| formula | space group | system | functional | remark | result | experiment |
|---|---|---|---|---|---|---|
| HgZnBiBr | P3m1 | (11-20) surface, 4.7 Å film | PBEsol | doubtful: it includes the strain energy of another functional's geometry | surface energy 0.16 J/m2 | - |
| monoclinic zirconium oxide | P2₁/c | (001) slab, 5.2 Å film | HSE06@PBE | - | electron affinity 2.45 eV | ZrO2 (phase not stated): electron affinity = 2.4 eV |
| InGaSeTe | P3m1 | 2D form, 2 layers | HSE06@PBE | - | calculated band gap 1.01 eV | - |
| SnSi₃O₈ | C2 | - | BLYP | - | electron effective mass 0.75 m_e | - |
| BaFe2P2O8 | P-1 | (100) surface, 12.1 Å film | vdW-DF-C09 | doubtful: the gap is so narrow that the bands may be crossed or inverted | calculated band gap 0.04 eV | bulk BaFe2P2O8 (R-3): optical gap = 1.5 eV (optical spectroscopy) |
| HfZrO₄ (HZO) | P-4m2 | point defect V_Hf⁰, 24-atom cell | LDA | - | net spin moment of the cell 4 μB; largest spin moment on one atom 0.663 μB | - |
| Al₂PAs | R3m | (11-20) slab, 7.9 Å film | PBEsol | - | electron affinity 4.41 eV | - |
| Si₃C₂Ge | P2₁ | - | MACE-MPA-0 (machine-learned potential) | - | elastic Debye temperature 585.2 K | - |
| InGa₅Se₄S₂ | Cm | 2D form, 1 layer | PBE+D3(BJ) | doubtful | electron affinity 3.91 eV | - |
| Pb4S3Te | C2/m | (100) surface, 21.3 Å film | MACE-MPA-0 (machine-learned potential) | - | surface energy 0.26 J/m2 | - |
| Pb₃S₂Se | P-3m1 | (10-10) slab, 11.0 Å film | RPBE | - | ionization potential 4.69 eV | - |
| HfNb₂VO₈ | P2/m | - | LDA | doubtful: it includes the strain energy of another functional's geometry | formation energy -3.25 eV/atom | - |
| InGa₃S₄ | P3m1 | point defect I_S (site 3 of 4), 1 in 16 | LDA | doubtful: it includes the strain energy of another functional's geometry | substitution energy 1.25 eV | - |
| Sn₂STe | Cm | (010) slab, 8.5 Å film | optB88-vdW | doubtful: it includes the strain energy of another functional's geometry | surface energy 0.35 J/m2 | - |
| CrB-type nickel monoboride | - | (001) slab, 8.9 Å film | PBEsol | - | density of states within about 0.2 eV of the Fermi level 0.317 states/eV per atom | - |
| D023 zirconium trialuminide | - | (100) slab, 4.0 Å film | PET-MAD-S 1.6 (machine-learned potential) | - | surface energy 1.71 J/m2 | - |